| formula | space group | case | functional | remark | result | measured |
|---|---|---|---|---|---|---|
| Mo5Pt2Rh | P3m1, No. 156 | in the Ru5RhPt2 lattice | r²SCAN | - | electronic DOS in a window of about ±0.2 eV centered on the Fermi energy 0.819 states/eV per atom | - |
| FeRu2Co2Pt4 | Cm | - | PET-OMat-S (machine-learned potential) | without LO-TO splitting | highest optical phonon frequency at Γ 218 cm-1 | - |
| ScGe2 | C2/m | - | GGA-PBEsol | - | D_calc 5.422 g/cc; average nearest-neighbor distance 2.508 Å; a-axis lattice constant 5.423 Å; b 5.423 Å; cell parameter along the c axis 7.924 Å; conventional-cell β 90.11 degrees | - |
| YCuO3 | Pm-3m | - | GGA-PBEsol | - | D_calc 6.388 g/cc; average nearest-neighbor distance 2.022 Å; a-axis lattice constant 3.735 Å; mean bond length between the Y site and its 12 nearest neighbours 2.641 Å | - |
| CaCu4LaMg4 | P-1, No. 2 | - | PET-OMat-S (machine-learned potential) | - | cell volume per atom 21.7 Å^3/atom | - |
| BaCaAg2As2 | P-3m1 | +0.75% uniaxial strain along [11-20] | GGA-PBEsol | - | energy difference ΔE with respect to the unstrained lattice 0.377 meV atom⁻¹; applied uniaxial stress (σ > 0 for tension) 0.748 GPa | - |
| CGaNb2 | R-3m, No. 166 | - | GGA-PBEsol | - | cell volume per atom 14.3 Å^3/atom | - |
| Sc3O | P6322 | - | v2-sregTM | - | electronic DOS in a window of about ±0.2 eV centered on the Fermi energy 1.380 states/eV per atom | - |
| Ag2Mg2P4Sr3 | P-3m1, No. 164 | - | GGA-PBEsol | - | cell volume per atom 22.7 Å^3/atom | - |
| B2In4P5Sb | P3m1, No. 156 | in the Ga4B2P5Sb lattice | rMS-RPBEl | doubtful | electronic DOS in a window of about ±0.4 eV centered on the Fermi energy 0.134 states/eV per atom | - |
| AlN8ScY6 | P2/m, No. 10 | - | PET-OMAD-S (machine-learned potential) | - | bulk modulus K 172 GPa | - |
| Cu2HgSnTe4 | I-42m, No. 121 | - | HSE12s | - | calculated minimum vertical band gap 0.450 eV | - |
| CoPt5 | C2/m, No. 12 | at p = 16 GPa | r2SCAN+rVV10 | - | electronic DOS in a window of about ±0.2 eV centered on the Fermi energy 0.970 states/eV per atom; spin polarization near the Fermi level -25.57 %; largest local spin magnetic moment μ_spin 2.218 μ_B | - |
| α-Ga2O3 | R-3c, No. 167 | - | PET-OMat-S (machine-learned potential) | - | cell volume per atom 10.1 Å^3/atom | Ga2O3 (C2/m): volume = 10.44 Å³/atom (273 K, diffraction) |
| GaGdPd | P-62m, No. 189 | - | HISS | - | cell volume per atom 20.1 Å^3/atom | - |
| BaBi2Ca4O2 | Pmm2, No. 25 | - | r²SCAN | - | cell volume per atom 26.5 Å^3/atom | - |